ScMgTlI2Br4 in No. 5 by DFT (LDA) (remark: doubtful: it relaxed to a cell whose proportions differ from the given one's by over 8%) -> E_f -1.84 eV atom⁻¹
Al2In5Sb7 in No. 119 by DFT (r2SCAN) -> volume per atom 33.4 Å³/atom
YPd2Zn in Fm-3m by DFT-PBEsol -> average DOS within approximately ±0.2 eV of the Fermi level 0.551 states/eV per atom, average electron speed at the Fermi level 6.732 10⁵ m/s, direction-averaged Drude plasma frequency 6.592 eV, (ρλ)_avg over directions 8.567 10⁻¹⁶ Ω m²
GaIn2La3 in No. 164 by mBEEF -> average DOS within approximately ±0.2 eV of the Fermi level 0.568 states/eV per atom
Al2Pt2Ir in No. 164 by hybrid DFT (HSE06) -> average DOS within approximately ±0.2 eV of the Fermi level 0.205 states/eV per atom, VRH shear modulus G 91.48 GPa, polycrystalline Young's modulus (Hill) 238.9 GPa, elastic constant C11 336.0 GPa, elastic constant C12 149.6 GPa, elastic constant C13 138.0 GPa
InAl3P3Bi in No. 156 by PET-OMat-S (machine-learned potential) -> elastic constant C44 27.26 GPa, Poisson's ratio (Voigt–Reuss–Hill average) 0.293, polycrystalline longitudinal elastic wave velocity v_l 4.850 km/s, transverse acoustic velocity v_T in polycrystalline form 2.623 km/s, Debye temperature from elastic constants 298.4 K
Nb2HfC3 in Immm by DFT (r2SCAN) -> dimensionless electron–phonon coupling λ_el-ph 0.712, electron mean free path at 300 K 4.551 nm
PtNb in No. 123, cell parameters taken from NbRh by PET-OMat-S (machine-learned potential) -> lowest optical phonon frequency at Γ (imaginary shown as negative) 155.8 1/cm
Ga4N2PAs in No. 6 by SCAN -> average DOS within approximately ±0.2 eV of the Fermi level 0.094 states/eV per atom
wurtzite CdSe in P63mc by DFT (LDA) -> volume per atom 27.1 Å³/atom [expt.: volume 28.05 Å³/atom (diffraction)]
AlGeO3 in No. 162 by DFT-PBEsol -> volume per atom 11.7 Å³/atom
Rb2BaCd2O4 in C2/m by hybrid DFT (HSE06) -> calculated direct gap E_g,dir 2.740 eV
B19 AuTi in No. 51 by hybrid DFT (HSE06) -> degree of spin polarisation around E_F -18.80 %, maximum site-projected spin moment 1.112 μB [expt.: ordered moment 0.15 μB (orthorhombic Pmma, for Ti, neutron diffraction)]
Fe2Ni3Co in No. 10 by DFT-PBEsol -> lowest optical phonon frequency at Γ (imaginary shown as negative) 125.3 1/cm
PtHfS4 in No. 164, (0001) biaxial strain, ε = -2% by r2SCAN+D3(BJ) (remark: without LO-TO splitting) -> highest optical phonon frequency at Γ 353 1/cm
YAcNa2S4 in No. 10 by DFT-PBEsol -> VRH shear modulus G 25.74 GPa, polycrystalline Young's modulus (Hill) 64.20 GPa, Poisson's ratio (Voigt–Reuss–Hill average) 0.247, polycrystalline longitudinal elastic wave velocity v_l 4.288 km/s, transverse acoustic velocity v_T in polycrystalline form 2.485 km/s
HfScYMgO6 in No. 146, (0001) biaxial strain, ε = -1.2% by DFT (LDA) -> volume per atom 11.5 Å³/atom
ordered Mg0.5Zn0.5Se in No. 115 by SCAN+rVV10 -> E_f -1.08 eV atom⁻¹
SrGe4O9 in No. 5 by hybrid DFT (HSE06) -> electron effective mass 0.35 mₑ
Zn2CuPd in No. 59 by DFT-PBEsol -> ρ(300 K) 5.8 μΩ-cm
AlZr2Ti in No. 139 by DFT (r2SCAN) -> crystal density 5.421 g/cm³, nearest-neighbor distance averaged over all atoms 2.993 Å, a-axis lattice constant 4.232 Å, c 8.801 Å, average of the 12 shortest interatomic distances from the Ti site 3.033 Å
ordered Sn0.5Si0.5O2 in No. 82, (001) biaxial strain, ε = +1.5% by DFT-PBEsol -> calculated direct gap E_g,dir 3.488 eV
dicalcium cuprate in No. 71, uniaxial strain ∥ [001]: +1.5%, transverse dimensions constant by DFT (LDA) -> average DOS within approximately ±0.2 eV of the Fermi level 0.123 states/eV per atom
HfTiP in P-62m by PET-MAD-S 1.6 (machine-learned potential) -> E_f -1.18 eV atom⁻¹